Calculated properties

GeSbTe3 (R-3, No. 148)
functional: rVV10
softest optical mode frequency at q = 0 (negative if unstable): 33.72 cm⁻¹

1T-TaSe2 (P-3m1)
functional: HSE06+D3(BJ)
computed band-gap energy: 0.0 eV
measured: TaSe2 (P63/mmc): band gap = 0 eV (a metal, no gap)

Ta3NbC2 (Pm, No. 6)
functional: SCAN
density of states N(E) averaged over approximately EF ± 0.2 eV: 0.244 states/eV per atom

Si2GeSn (Pmm2)
functional: PET-OMAD-S (machine-learned potential)
cell volume per atom: 24 A^3/atom

Lu5YO9 (P31m, No. 157)
functional: r2SCAN
softest optical mode frequency at q = 0 (negative if unstable): 78.67 cm⁻¹
Tr(κL)/3 at room temperature: 3.333 W m-1 K-1
lattice thermal conductivity perpendicular to the c axis at room temperature: 3.586 W m-1 K-1
lattice thermal conductivity in the c direction at room temperature: 2.826 W m-1 K-1
isotropic average of the lattice thermal conductivity tensor at room temperature in the absence of isotopic disorder: 3.335 W m-1 K-1

AgCuZnSiSe4 (I-4, No. 82), +1% (100) biaxial strain, out-of-plane dimension fixed
functional: r2SCAN
computed band-gap energy: 0.6 eV

Ba2LaNbO6 (C2/m)
functional: r2SCAN
remark: without LO-TO splitting
ω_max(Γ): 763 cm⁻¹

CaMgAgAuCd (C2221)
functional: r2SCAN
softest optical mode frequency at q = 0 (negative if unstable): 31.61 cm⁻¹